formula  space group  case  expt.  functional  remark  result
Ag3PtF7  Cm  neutral Ag monovacancy (V_Ag) (3-fold site), 33-atom supercell  -  DFT-HSE06  -  theoretical widest gap near the Fermi level 2.448 eV; theoretical gap between filled and empty levels 0.481 eV; net spin moment of the cell 1 μB; largest spin moment on one atom 0.403 μB
NbRh5  -  (100) film, about 8 Å thick  -  rMS-RPBEl  -  density of states within about 0.2 eV of the Fermi level 1.257 states/eV per atom
Ag2Cr2SiS6  C2/m  (010) surface, d_slab = 15.4 Å  -  DFT-r2SCAN  not the ground state  electron affinity 4.53 eV
MgV2O5  Cmcm  -  a = 3.692 Å (X-ray diffraction, on the paper's own axes)  DFT-HSE06  -  lattice constant a 3.655 Å; lattice constant b 10.02 Å; lattice constant c 11.02 Å; density 3.394 g/cm³; mean distance to the nearest neighbour 1.790 Å; mean distance from Mg to its 6 nearest neighbours 2.120 Å
InNbO3  R-3  two-dimensional crystal, 2L  -  DFT (LDA)  -  ionization energy 4.33 eV
Sr2IrAuIn4  Amm2  (010) surface, d_slab = 9.0 Å  -  DFT-r2SCAN  -  work function 3.52 eV
Y8CN3  R-3m  neutral Y self-interstitial (Y_i), 48-atom supercell  -  DFT-r2SCAN  doubtful: the result may have an error that comes from the set-up or the analysis  largest shift of a host atom 2.277 Å
Hf2TiTaN  P4/mmm  neutral Hf monovacancy (V_Hf), 40-atom supercell  -  DFT-PBEsol  -  density of states within about 0.4 eV of the Fermi level 0.808 states/eV per atom
Y4RhAl  F-43m  -  -  DFT-PBEsol  -  bulk modulus 68 GPa
BaSrCrO4  P21/m  (010) surface, d_slab = 14.4 Å  -  HISS  -  electron affinity 1.84 eV
Fe2Ir  C2/m  (001) surface, d_slab = 17.5 Å  -  DFT (LDA)  -  work function 5.27 eV
CuSiAsS  R3m  (11-20) surface, d_slab = 7.5 Å  -  DFT-r2SCAN  -  electron affinity 4.69 eV